DFT results

## orthorhombic AgCu₅Sn₂ (Pmm2, No. 25)
MACE-MPA-0 (machine-learned potential) results
lowest zone-center optical phonon frequency (negative if imaginary): 76.59 1/cm

## monoclinic LiPSe₂ (Cm, No. 8)
DFT-PBEsol results
mean atomic volume: 19.3 Å^3/atom

## WMoS3Se (P3m1)
PBE+D3(BJ) results
elastic stiffness coefficient c33: 65.74 GPa
elastic stiffness coefficient c44: 21.70 GPa
Poisson's ratio νH in the Hill approximation: 0.200

## CdSSeSn, nanosheet, +1.6% biaxial strain in its plane
PET-OMat-S (machine-learned potential) results
remark: without LO-TO splitting
ω_max(Γ): 265 1/cm

## MoZr2TiSi8 (Amm2)
PET-OMAD-S (machine-learned potential) results
polycrystalline shear modulus in the Voigt-Reuss-Hill approximation: 84.64 GPa
Young's modulus (Voigt–Reuss–Hill average): 211.5 GPa
Poisson's ratio νH in the Hill approximation: 0.249
aggregate compressional wave velocity VP: 7.062 km s⁻¹
transverse acoustic velocity vT in polycrystalline form: 4.082 km s⁻¹
Debye temperature from elastic constants: 546.9 K

## hexagonal GeS (P-6m2, No. 187)
PET-OMat-S (machine-learned potential) results
mean atomic volume: 20.5 Å^3/atom
measured: GeS (Pnma): volume = 20.48 Å³/atom (diffraction)

## Hg2SeTe (Pmmm)
DFT-r2SCAN results
density: 9.665 g/cm^3
mean NN distance: 2.963 Å
length of lattice vector a: 4.195 Å
unit-cell parameter b: 4.200 Å
c-axis lattice parameter: 5.926 Å
average nearest-neighbor distance at the 6-coordinate Hg site: 2.966 Å

## Si clathrate VIII, at 1.5 GPa
SCC-DFTB (tight binding) results
mh* (harmonic average over directions): 1.405 m₀
measured: Si (Fd-3m) at ambient pressure: hole mass = 0.49 m_e (300 K)

## orthorhombic AlGaN₃Y (Imm2, No. 44)
DFT-PBE results
density: 5.618 g/cm^3
mean NN distance: 2.101 Å
length of lattice vector a: 3.106 Å
unit-cell parameter b: 4.634 Å
c-axis lattice parameter: 9.349 Å
average nearest-neighbor distance at the 6-coordinate Y site: 2.336 Å

## Al3P2As (Imm2)
DFT-PBEsol results
ε(0): 10.9

## trigonal MoS₃TeW (P3m1, No. 156), -1.5% biaxial strain in the (0001) plane
PET-OMAD-S+D3(BJ) (machine-learned potential) results
mean atomic volume: 17.5 Å^3/atom

## orthorhombic Co₂Fe₃ (Fmmm, No. 69), +2.25% biaxial strain in the (001) plane, other dimensions held
DFT (LDA) results
net magnetization: 2.17 μB/atom

## orthorhombic AlB₃N₄ (Pmm2, No. 25)
rev-vdW-DF2 results
remark: doubtful
mh* (harmonic average over directions): 1.104 m₀

## cubic Be₂C (Fm-3m, No. 225)
DFT-HSE06 results
calculated Eg^dir: 5.158 eV

## rhombohedral CdTe₂Zn (R3m, No. 160)
PBE0 results
calculated bandgap: 2.41 eV

## cubic NNb (Fm-3m, No. 225)
DFT-PBEsol results
electronic density of states near the Fermi level (within about 0.2 eV): 0.499 states/eV per atom